DFT results

Formula & Space group & Method & Result & experimental value \\
\hline
clinopyroxene MgGeO$_3$ & - & DFT (r2SCAN) & compression modulus 128 GPa & bulk modulus = 131 GPa (high-clinoenstatite, elastic wave velocity) \\
BaCuBSe$_3$ & Pmn2$_1$, #31 & DFT (r2SCAN) & D$_{calc}$ 4.51 g/cm3; E$_{compound}$ − E$_{competing}$ phases 84 meV/atom; E$_{coh}$ per atom 4.17 eV/atom & - \\
Bi2TaO4F3 & Cm & hybrid DFT (HSE06) & calculated smallest direct gap 4.06 eV & - \\
TlI-type AgCl & - & DFT (r2SCAN) & cell volume per atom 20.4 Å³/atom & AgCl (Fm-3m): volume = 21.33 Å³/atom (diffraction) \\